Calculations on CaInGaF<sub>6</sub> [P312, No. 149] with DFT-HSE06 yield a unit-cell parameter a of 5.690 angstrom and a unit-cell parameter c of 5.826 angstrom.
With DFT-r2SCAN, we obtain for a Se-for-Te substitution in stannite-type Cu<sub>2</sub>ZnSiTe<sub>4</sub> (on 1 of 16 sublattice sites) a unit-cell parameter a of 5.956 angstrom, a unit-cell parameter c of 11.83 angstrom, a mean dopant-site bond length (CN = 4) of 2.444 angstrom and a relative change in volume per atom of -1.331 %.
Calculations on ordered Mg<sub>0.75</sub>Cd<sub>0.25</sub>Pt [Fmmm, No. 69] with DFT-r2SCAN yield a unit-cell parameter a of 5.913 angstrom, a unit-cell edge length b of 5.909 angstrom, a unit-cell parameter c of 14.54 angstrom, a calculated density of 12.62 g/cm^3, a ⟨d<sub>NN</sub>⟩ of 2.747 angstrom and an average bond length from Cd to its 12 closest atoms of 2.862 angstrom.
With DFT-r2SCAN, we obtain for La<sub>4</sub>IrO<sub>7</sub> [C2/m, No. 12] a unit-cell parameter a of 13.62 angstrom, a unit-cell edge length b of 3.936 angstrom and a unit-cell parameter c of 9.493 angstrom.
Experimentally, TiO2 (C2/m) has a = 12.197, b = 3.754, c = 6.535 Å (on the paper's own axes). With DFT-PBEsol, we obtain for titanium dioxide(B) a unit-cell parameter a of 12.16 angstrom, a unit-cell edge length b of 3.730 angstrom and a unit-cell parameter c of 6.533 angstrom.
With DFT-HSE06, we obtain for a Se-for-Cl substitution in LiH<sub>2</sub>OCl [Pmma, No. 51] (on 1 of 8 sublattice sites) a unit-cell parameter a of 5.872 angstrom, a unit-cell edge length b of 3.942 angstrom, a unit-cell parameter c of 5.037 angstrom, a mean dopant-site bond length (CN = 2) of 2.253 angstrom and a relative change in volume per atom of 2.349 %.
With DFT-r2SCAN, we obtain for a Ga-for-In substitution in ZnInNO [Pmc2<sub>1</sub>, No. 26] (on 1 of 8 sublattice sites) a unit-cell parameter a of 3.426 angstrom, a unit-cell edge length b of 5.770 angstrom, a unit-cell parameter c of 5.426 angstrom, a mean dopant-site bond length (CN = 4) of 1.934 angstrom and a relative change in volume per atom of -1.935 %.
Calculations on W<sub>3</sub>CrB<sub>4</sub> [Imm2, No. 44] with DFT-r2SCAN yield a unit-cell parameter a of 3.073 angstrom, a unit-cell edge length b of 3.088 angstrom, a unit-cell parameter c of 16.63 angstrom, a calculated density of 13.61 g/cm^3, a ⟨d<sub>NN</sub>⟩ of 2.063 angstrom and a minimum atomic pair distance r<sub>min</sub> of 1.842 angstrom.
Calculations on a Mn-for-Bi substitution in Y<sub>2</sub>BiO<sub>2</sub> [I4/mmm, No. 139] (on 1 of 5 sublattice sites) with DFT-PBEsol yield a unit-cell parameter a of 3.849 angstrom, a unit-cell parameter c of 13.27 angstrom, a mean dopant-site bond length (CN = 20) of 3.638 angstrom and a relative change in volume per atom of 0.164 %.
With DFT-r2SCAN, we obtain for Ba<sub>5</sub>Ge<sub>2</sub>Bi [I4/mcm, No. 140] a unit-cell parameter a of 8.887 angstrom and a unit-cell parameter c of 16.28 angstrom.
With DFT-r2SCAN, we obtain for kieserite-type H<sub>2</sub>MnSeO<sub>5</sub> (remark: not the ground state) a unit-cell parameter a of 7.094 angstrom, a unit-cell edge length b of 8.258 angstrom and a unit-cell parameter c of 7.863 angstrom.
Calculations on PdRuF<sub>6</sub> [R-3, No. 148] with DFT-PBEsol yield a unit-cell parameter a of 5.023 angstrom, a unit-cell parameter c of 14.08 angstrom, a calculated density of 5.206 g/cm^3, a ⟨d<sub>NN</sub>⟩ of 1.948 angstrom and a minimum atomic pair distance r<sub>min</sub> of 1.921 angstrom.